With r2SCAN+rVV10 with HSE06 band edges, we obtain for L12 ScRh3(110)/B1 KF(100), lattice match 2 (remark: this method failed a lab check: a barrier's change between two metals on one substrate) an Ec − EF at the interface of 1.34 eV and an EF − Ev at the interface of 7.06 eV. Calculations on BaSnO3/LaLuO3 on Ba0.5Sr0.5ZrO3(001) with a dielectric-dependent hybrid with spin–orbit coupling yield a VBM of BaSnO3 relative to LaLuO3 of -0.802 eV, a computed Eg(BaSnO3) of 2.89 eV and a computed Eg(LaLuO3) of 6.60 eV. With r2SCAN meta-GGA, we obtain for Ca2Nb2O7 (Fd-3m) an epitaxial strain on GaN(0001) at the optimal symmetry-conserving lattice match of 13.7 %, an area of the smallest interface cell matching the GaN(0001) substrate to within 2% of 140 Å², an ε_misfit for the best simple lattice match to GaN(0001) without symmetry breaking of 13.7 % and an in-plane strain for the best simple epitaxial match to (0001)-oriented GaN of 13.7 %. With r2SCAN+rVV10 with HSE06 band edges, we obtain for the chalcopyrite MgGeAs2(001)/rhombohedral perovskite CsGeI3(11-20) interface a VBM of MgGeAs2 relative to CsGeI3 of -0.809 eV and a CBM of MgGeAs2 relative to CsGeI3 of -0.364 eV. Calculations on β-Al0.25Ga1.75O3/β-Ga2O3 on β-AlIn0.5Ga0.5O3(010) with a dielectric-dependent hybrid with spin–orbit coupling yield a CBM of β-Ga2O3 relative to β-Al0.25Ga1.75O3 of -0.229 eV, a computed Eg(β-Al0.25Ga1.75O3) of 5.13 eV and a computed Eg(β-Ga2O3) of 4.93 eV. Calculations on rock-salt LaTe (Fm-3m) with r2SCAN meta-GGA yield an average volume per atom of 34.2 Å^3/atom. In experiments on LaTe (Fm-3m), the volume is 33.32 Å³/atom (diffraction). With r2SCAN meta-GGA, we obtain for K solute in Al at 600 K a GB segregation free energy of -1.77 eV, a segregation energy at the most favourable site of -2.53 eV and an excess volume per solute atom of 22.2 Å3. With r2SCAN+rVV10, we obtain for a TiAl3-type NbGa3(112)/monoclinic Bi2O3(010) junction (remark: this method failed a lab check: work of separation) a work per unit area to separate the interface into two free surfaces of 0.919 J m⁻². Calculations on Fm-3m ScS(100) on Pm-3m LaPd3(100) with r2SCAN+rVV10 yield a work per unit area to separate the interface into two free surfaces of 2.17 J m⁻², a shortest distance across the interface of 2.49 Å and a work function of ScS minus that of LaPd3 of -2.18 eV. Calculations on the monoclinic InTaO4(010)/orthorhombic Ba2ZnSb2(010) interface with r2SCAN+rVV10 with HSE06 band edges yield a VBM of InTaO4 relative to Ba2ZnSb2 of -3.52 eV and a CBM of InTaO4 relative to Ba2ZnSb2 of 1.22 eV. Calculations on the MoTe2/MoTeSe vdW heterojunction with HSE06 with r2SCAN's spin-orbit shift yield a computed Eg(MoTeSe) of 1.59 eV and a computed Eg(MoTe2) of 1.37 eV. Calculations on P6/mmm YSi2(10-10) on Pnma SrHfO3(010) with r2SCAN+rVV10 (remark: this method failed a lab check: work of separation) yield a work per unit area to separate the interface into two free surfaces of 1.25 J m⁻².